First-principles data

polar orthorhombic ZrO2 (100) surface, 5.3 Å thick; PET-OMAD-S (machine-learned potential); surface energy: 1.25 J/m2; vs experimental value: ZrO2 (amorphous): mean surface energy = 0.7 J/m² (surface enthalpy, derived from calorimetric data)
AgCuIn4 [I422], (100) surface, 6.8 Å film; PBEsol; mean distance to the nearest neighbour: 2.730 Å; distance between the film's outermost nuclei: 5.512 Å; shortest distance between two atoms: 2.695 Å
Cd2HgF6 (100) surface [Immm, orthorhombic], 5.8 Å thick; PBEsol; ionization energy: 7.14 eV
KNa4CuSb2 [R-3m, rhombohedral], Te substituting for Sb (Te_Sb), substitution level 1/8; PBEsol; lattice constant a: 5.296 Å; lattice constant c: 27.82 Å; mean distance from the doped site to its nearest neighbour: 2.460 Å; change in volume per atom: 0.903 %
MgHg3Te4 [P-43m, cubic]; PET-OMat-S (machine-learned potential); energy of mixing from MgTe and HgTe in the F-43m structure: 10.54 meV/atom
V (110) surface [Im-3m, cubic], 16.7 Å thick; vdW-DF-C09; density of states within about 0.2 eV of the Fermi level: 1.653 states/eV per atom
rock-salt TiN [Fm-3m], (110) surface, 4.5 Å film; PBE; mean distance to the nearest neighbour: 2.061 Å; distance between the film's outermost nuclei: 2.956 Å; shortest distance between two atoms: 2.014 Å
cubic K2PtBr6 [Fm-3m], (111) surface, 17.3 Å film; r2SCAN; electron affinity: 5.06 eV
Al4Se3S [P3m1, trigonal], Cd substituting for Al (Cd_Al) (site 3 of 4), substitution level 1/16; PBE+D3(BJ); substitution energy: 1.41 eV
α-MoO3 [Pnma, orthorhombic]; HSE06@PBE; computed smallest direct gap: 4.266 eV; vs experimental value: MoO3 (orthorhombic alpha-MoO3, Pnma): smallest direct gap = 3.2 eV (nanostructure, diffuse reflectance spectroscopy)
Ti2BC (100) surface [P21/m, monoclinic], 13.1 Å thick; r²SCAN+rVV10; surface energy: 1.98 J/m2
TiSi, thin film exposing the (100) face, approximately 10 Å thick, with V on the outermost Si sites; PW91; work function: 3.90 eV
Hg3BiSbS2Cl8 [Cm, monoclinic]; r²SCAN+D3(BJ) (remark: doubtful); mean electron effective mass: 1.51 m_e
HfO2 [Pca21, orthorhombic], neutral O vacancy defect (Vac_O) (3-fold site), supercell size: 24 atoms; HSE06@PBE; computed widest gap near the Fermi level: 3.543 eV; computed gap between filled and empty levels: 2.102 eV; vs experimental value: undoped HfO2 (monoclinic, P21/c): band gap = 5.8 eV
BiSbTe3 [R3m, rhombohedral], two-dimensional (2D) nanosheet, 3 ML; HSE06@PBE (remark: doubtful); ionization energy: 4.85 eV
Th2Al [I4/mcm, tetragonal]; PBEsol; formation energy: -0.22 eV/atom
Mg4ZnO5 [R-3m], F substituting for O (site 3 of 3), 1 in 20; r2SCAN (remark: doubtful); net spin moment of the cell: 0.125 μB; largest spin moment on one atom: 0.008 μB
β-Si3N4 [P63/m, hexagonal], neutral N vacancy defect (Vac_N) (site 2 of 2), supercell size: 28 atoms; PBEsol (remark: doubtful); net spin moment of the cell: 0.306 μB; largest spin moment on one atom: 0.043 μB
In2Ga2P3As [R3m], neutral In vacancy (next to 4 P), 32-atom cell; PBEsol; mean outward shift of the defect site's first shell of neighbours: -0.272 Å; largest shift of a host atom: 0.303 Å
alpha-NaAlO2 [R-3m], under +1.2% of biaxial strain in the (0001) plane (on the ordered crystal's own axes); PBE; computed widest gap near the Fermi level: 4.530 eV; computed gap between filled and empty levels: 4.530 eV
ScInTa2O8 [P2, monoclinic]; RPBE (remark: doubtful); hole mass (harmonic mean over directions): 2.886 m_e
SnSiO4 (010) surface [Cmmm, orthorhombic], 9.7 Å thick; r2SCAN; computed smallest direct gap: 2.023 eV
SnWS3Se [P3m1, trigonal], at a (0001) biaxial strain of -1%; LDA; computed gap between filled and empty levels: 0.000 eV
Ta3WO8 [C2/m, monoclinic]; PBEsol; mean distance from Ta to its 6 nearest neighbours: 2.045 Å
InAl2PAs2 (010) surface [Cm, monoclinic], 4.1 Å thick; HSE06@PBE; electron affinity: 3.38 eV
Al5P4As [I-4, tetragonal]; PBE; hole mass (harmonic mean over directions): 0.326 m_e; shear modulus (Hill average): 45.33 GPa; Young's modulus (Hill average): 114.3 GPa; elastic constant C11: 130.8 GPa; elastic constant C12: 49.00 GPa
PbSnSSe (11-20) surface [R3m, rhombohedral], 6.4 Å thick; HSE06; computed band gap: 0.85 eV
Zn2SeTe [P-4m2, tetragonal], Bi substituting for Te (Bi_Te), substitution level 1/8; PBE (remark: doubtful: it includes the strain energy of another functional's geometry); substitution energy: 2.10 eV
BaSr3F4Cl4 [I4mm, tetragonal]; PBE; bulk modulus: 45 GPa
Al2GaN3 [I4/mmm, tetragonal], S substituting for N (S_N) (next to 2 Al and 4 Ga), substitution level 1/15; RPBE; computed widest gap near the Fermi level: 1.755 eV; computed gap between filled and empty levels: 0.000 eV; vs experimental value: Al2GaN3 (alloy, P63mc): band gap = 4.87 eV (film, optical transmittance and reflectance)
fcc Cu (111) surface, 10.3 Å thick; PBE (remark: doubtful: it includes the strain energy of another functional's geometry); surface energy: 1.47 J/m2; vs experimental value: Cu (Fm-3m): mean surface energy = 1.65 J/m² (solid-vapour)
Al2Ga2Te2SeS [P3m1, trigonal]; PBE+D3(BJ); formation energy: -0.43 eV/atom